First-principles data

| Formula | Space group | measured | Method | Remark | Atomic volume [Å3/atom] |
|---|---|---|---|---|---|
| Ru2Al3 | #69 | - | DFT-r2SCAN | - | 13.5 |
| Cu3Al4 | #160 | - | PET-OMat-S (machine-learned potential) | - | 14.1 |
| Zn4SSeTe2 | P-4m2 | - | DFT-PBEsol | - | 24.2 |
| MoCo2Ni | #69 | - | EAM (force field) | doubtful: it relaxed to a cell whose proportions differ from the given one's by over 8% | 12.2 |
| Rh3Cu5 | #65 | - | DFT-PBEsol | - | 12.3 |
| Nb2SnO6 | #12 | Nb2SnO6 (C2/c): volume = 12.87 Å³/atom (diffraction) | DFT-r2SCAN | - | 14.4 |
| Mg3Y2Au2 | #65 | - | r²SCAN+rVV10 | - | 23.8 |
| Ti4CuAg11 | #221 | - | DFT-r2SCAN | - | 16.6 |
| Ta3Mo3C4 | #99 | - | DFT-r2SCAN | - | 12.2 |
| CaLaCuGa | #216 | - | r²SCAN+SOC | - | 24.5 |
| ScRhPt2 | #12 | - | HISS | - | 15.1 |
| IrCo5Ni | #107 | - | DFT-r2SCAN | doubtful | 11.4 |